Simulation summary

In5Ga3P6Sb2 (Fmm2), neutral In-site vacancy (next to 4 P), simulation box of 32 atoms; PBEsol; mean outward shift of the defect site's first shell of neighbours: -0.280 Å; largest shift of a host atom: 0.317 Å
Ca2Al3Si4 (P21), neutral Al vacancy (7-fold site), 36-atom cell, from the pure elements; r2SCAN (remark: doubtful); formation energy: -0.27 eV
Fe6Ga2B (P31m), neutral Fe-on-Ga antisite, 27-atom cell; BEEF-vdW; density of states within about 0.4 eV of the Fermi level: 0.720 states/eV per atom; spin polarisation near the Fermi level: -39.85 %; net spin moment of the cell: 43.48 μB; largest spin moment on one atom: 2.611 μB
Pd8AgZn2 (C2/m); PET-OMAD-S (machine-learned potential); bulk modulus: 171 GPa
cubic KTO; RPA@r2SCAN (remark: doubtful: it includes the strain energy of another functional's geometry); formation energy: -2.88 eV per atom [experiment: formation enthalpy = -1408 kJ/mol (perovskite, powder, calorimetry)]
Ba2Ir2Al7In (P2/m); PBEsol; shear modulus (Hill average): 34.79 GPa; Young's modulus (Hill average): 87.47 GPa; highest zone-centre vibration of the computed cell: 469.1 cm⁻¹; energy of mixing from BaIrIn4 and BaIrAl4 in the Pmma structure: 54.07 meV/atom; Poisson's ratio (Hill average): 0.257; longitudinal speed of sound in a polycrystal: 4.140 km/s
BaCo6As4 (101) (I4/mmm), 3.7 Å thick film; r2SCAN; density of states within about 0.2 eV of the Fermi level: 0.554 states/eV per atom; spin polarisation near the Fermi level: -4.38 %; largest spin moment on one atom: 1.992 μB
Mg4AlSn (101) (P4/mmm), 15.4 Å thick film; r2SCAN; work function: 3.68 eV
LiTl2FeF6 (Fm-3m), neutral Fe-site vacancy, simulation box of 40 atoms; r2SCAN; net spin moment of the cell: 14 μB; largest spin moment on one atom: 4.149 μB
Ga2Al3P5 (R3m); r2SCAN; lattice constant a: 3.864 Å; lattice constant c: 47.30 Å
RhPdZnAl (110) (P4mm), 8.5 Å thick film; BEEF-vdW; work function: 4.97 eV
LaAuSTe (R-3m); vdW-DF; density of states within about 0.2 eV of the Fermi level: 0.028 states/eV per atom